First-principles data

| Compound | Symmetry | Case | Method | Volume [Å³/atom] | experiment |
|---|---|---|---|---|---|
| zinc-blende ZnSe | F-43m | -1% biaxial strain in the (111) plane | AM05 | 22.3 | unstrained ZnSe (F-43m): volume 22.55 Å³/atom (diffraction) |
| diamond cubic Si | Fd3̄m | pressure: 4 GPa | r²SCAN+rVV10 | 19.3 | Si (Fd-3m) at ambient pressure: volume 20.02 Å³/atom (300 K, diffraction) |
| zinc-blende AsGa | F4̄3m | - | PBE | 23.7 | volume 22.59 Å³/atom (diffraction) |
| AlCTi₂ MAX phase | - | pressure: 10 GPa | PBE | 13.1 | - |
| AuCu3-type LaSn₃ | - | - | PBE | 27.8 | volume 27.17 Å³/atom (diffraction) |
| Li₃Sb (lithium antimonide) | Fm3̄m | -1% [111] uniaxial strain | PET-MAD-S 1.6 (machine-learned potential) | 17.3 | unstrained Li3Sb (Fm-3m): volume 17.75 Å³/atom (diffraction) |
| Zr-In compound ZrIn | P4/nmm | - | PBEsol | 22.4 | - |
| LiZnN | F-43m | - | r2SCAN | 9.6 | volume 9.67 Å³/atom (diffraction) |
| C₂SiTa | P4̄m2 | - | r2SCAN | 12.3 | - |
| OSiZr | P4/nmm | - | PET-OMAD-S (machine-learned potential) | 13.0 | - |
| Ag | Fm-3m | - | r2SCAN | 17.3 | volume 17.06 Å³/atom (diffraction) |
| rock-salt HK | - | - | PBE | 22.7 | volume 23.15 Å³/atom (diffraction) |
| Zn2STe | P3m1 | at 0.5 GPa | LDA | 22.5 | - |
| Nb6SnSb | Pm-3 | - | PBE | 18.7 | - |
| AlB2-type B₂Nb | P6/mmm | - | rev-vdW-DF2 | 9.2 | - |
| β-brass (CuZn) | - | - | revTPSS | 12.0 | volume 12.77 Å³/atom (diffraction) |
| Ta2AsP | P-6m2 | - | PBEsol | 16.2 | - |
| zinc-blende CdSe | - | - | bond-order (force field) | 27.6 | CdSe (P63mc): volume 28.05 Å³/atom (diffraction) |
| K2MgI4 | I4/mmm | - | PET-MAD-S 1.6 (machine-learned potential) | 42.1 | - |
| Mg₂AgPdSb₂ (magnesium silver palladium antimonide) | P4̄m2 | - | PBEsol | 21.5 | - |
| delta-HfN | - | - | PBE+SOC | 11.7 | volume 11.53 Å³/atom (diffraction) |
| cubic F₂Sr | Fm3̄m | - | PBEsol | 16.0 | volume 16.26 Å³/atom (diffraction) |
| Co-Ti compound CoTi₂ | Fm3̄m | - | PBEsol | 15.6 | CoTi2 (Fd-3m): volume 12.70 Å³/atom (diffraction) |
| Br₂CsF | P4/mmm | biaxial ε∥ = +3%, (001) plane | WC | 35.0 | - |